PBEsol+D3(BJ) run on Bi2Sb4Se3Te6 (C2/m), sheet, 2 layers finished: electron band mass = 0.09 mₑ
HSE06 hybrid DFT run on ordered CuGa₀.₅Al₀.₅O₂ (P3̄m1) finished: calculated smallest direct gap = 3.978 eV
DFT (PBE) run on W3GeSi5 (Fmm2), (100) surface, 6.8 Å film finished: density of states N(E) averaged over approximately E_F ± 0.2 eV = 0.710 states/eV per atom
DFT (PBE) run on NbTa₂Li₆O₆ (P3̄1m) (remark: doubtful: it includes the strain energy of another functional's geometry) finished: energy of mixing ΔE_mix (reference states: Li₂TaO₂ and Li₂NbO₂, both in space group P3̄m1) = -1.118 meV per atom
r2SCAN meta-GGA run on Al₂Ru (P3̄m1), (101̄0)-oriented surface, 9.9 Å thin film finished: density of states N(E) averaged over approximately E_F ± 0.2 eV = 0.551 states/eV per atom
DFT (PBEsol) run on AuK₅As₂ (P6₃/mmc), germanium substituting for arsenic (Ge_As), site fraction 1/8 (remark: doubtful: the moment doesn't fit the electron count, so bands are partly filled on this k-mesh) finished: calculated energy gap between occupied and unoccupied states = 0.000 eV
HSE06 hybrid DFT run on ordered AlSe₀.₅S₀.₅, phosphorus substituting for selenium (P_Se) in a sheet, site fraction 1/9 finished: calculated energy gap between occupied and unoccupied states = 1.259 eV, maximum local spin moment = 0.282 μ_B
HSE06 hybrid DFT run on MnCoSr₂O₅ (P4/mmm) finished: maximum local spin moment = 3.459 μ_B
MACE-MPA-0 (machine-learned potential) run on ordered NbAs₀.₅P₀.₅ (Imm2), (010)-oriented surface, 8.6 Å thin film finished: E_surf = 2.15 J m⁻²
r2SCAN meta-GGA run on Ga₂CuInO₄ (P6̄m2), neutral antisite copper on the gallium sublattice (Cu_Ga), supercell size: 32 atoms (remark: doubtful: the moment doesn't fit the electron count, so bands are partly filled on this k-mesh) finished: cell spin magnetic moment = 1.892 μ_B, maximum local spin moment = 0.863 μ_B
DFT (PBE) run on auricupride (Cu₃Au), (111)-oriented surface, 8.6 Å thin film (remark: doubtful: it includes the strain energy of another functional's geometry) finished: E_surf = 1.30 J m⁻²
HSE06 hybrid DFT run on Ba4ZrTiSn2O12 (I4/mmm) (remark: doubtful: it includes the strain energy of another functional's geometry) finished: energy of mixing ΔE_mix (reference states: Ba₂TiSnO₆ and Ba₂ZrSnO₆, both in space group P4/mmm) = -2.434 meV per atom
PBE+D3(BJ) run on ZnSnTe₂ (R3m), isolated sheet, 1L nanosheet finished: ⟨d_NN⟩ = 2.715 Å, distance between the outermost atomic planes = 5.101 Å, length of lattice vector a = 4.278 Å
HSE06@PBE run on chalcopyrite MgSiN₂ (I4̄2d), (110)-oriented surface, 8.2 Å thin film finished: calculated smallest direct gap = 3.893 eV; vs experiment: MgSiN2 (Pna21): smallest direct gap = 6.35 eV (film, optical transmittance)
DFT (PBE) run on ordered Mg₀.₂Cd₀.₂Zn₀.₆O (R3m) finished: length of lattice vector a = 3.324 Å, lattice parameter c = 41.33 Å
DFT (PBEsol) run on L10 NiPd, (110)-oriented surface, 9.4 Å thin film finished: work function = 5.10 eV
revTPSS run on SnLi₂N₂ (P3̄m1), (101̄1)-oriented surface, 7.6 Å thin film finished: ionization potential = 3.81 eV
PBE+D3(BJ) run on monoclinic InSe, isolated sheet, 1L nanosheet finished: hole effective mass (harmonic mean over directions) = 0.703 mₑ
PET-OMat-S (machine-learned potential) run on Al₅AgS₈ (F4̄3m), neutral sulfur vacancy defect (Vac_S) (next to 4 Al), 28-atom cell, chemical potentials of the pure elements finished: E_form = 3.39 eV
DFT (PBEsol) run on BeZrSi (P6₃/mmc), aluminum substituting for silicon (Al_Si), site fraction 1/8 finished: length of lattice vector a = 3.749 Å, lattice parameter c = 7.103 Å, average distance from the impurity site to the 3 nearest atoms = 2.208 Å, change in average atomic volume = 1.149 %
HSE06 hybrid DFT run on thorite (ThSiO₄) finished: calculated widest band gap in the vicinity of the Fermi level = 6.924 eV, calculated energy gap between occupied and unoccupied states = 6.924 eV
r2SCAN meta-GGA run on Ni3Al4 (C2/m), (001) surface, 4.6 Å film finished: work function = 4.47 eV
DFT (PBE) run on YIn2N3 (P-3m1) finished: ΔH_f = -0.37 eV per atom
DFT (PBEsol) run on perovskite TiYO₃, (001)-oriented surface, 7.8 Å thin film finished: density of states N(E) averaged over approximately E_F ± 0.2 eV = 0.592 states/eV per atom
DFT (PBE) run on ordered In₀.₇₅Al₀.₂₅P₀.₇₅Sb₀.₂₅ (Amm2), neutral aluminum vacancy defect (Vac_Al), supercell size: 32 atoms finished: mean radial displacement of the defect's first coordination shell (positive outward) = -0.273 Å, max. displacement of host atoms = 0.399 Å
PET-OMAD-S (machine-learned potential) run on SnCSi₄ (P1) finished: arithmetic mean of the Voigt and Reuss shear moduli = 53.12 GPa, aggregate Young's modulus Y (VRH) = 135.1 GPa, ω_max(Γ) of the simulation cell = 730.1 cm-1, energy of mixing ΔE_mix (reference states: SnSi₂ and CSi₂, both in space group Cm) = 40.70 meV per atom, Poisson's ratio (Voigt–Reuss–Hill average) = 0.272, longitudinal acoustic velocity (polycrystalline average) = 6.724 km/s
PET-OMat-S (machine-learned potential) run on Ir4Mn3Al (Im-3m), Si substituting for Mn, 1 in 12 finished: substitution energy = -1.13 eV
DFT (PBE) run on rutile-type PdF₂, (001)-oriented surface, 8.7 Å thin film finished: work function = 5.53 eV
DFT (PBEsol) run on SnHg₃S₄ (Cmmm) finished: volume = 20.8 Å³/atom
rSCAN run on CaO, (001) film, about 14 Å thick, with Mg for the outermost Ca finished: electron affinity = 2.35 eV
HSE06 hybrid DFT run on 2H-MoS₂ (P6₃/mmc), antimony substituting for molybdenum (Sb_Mo), 12.5% Sb substitution (remark: doubtful) finished: cell spin magnetic moment = 0.500 μ_B, maximum local spin moment = 0.113 μ_B
DFT (PBEsol) run on Ag3PS4 (Pmn21) finished: volume = 20.6 Å³/atom; vs experiment: volume = 21.32 Å³/atom (diffraction)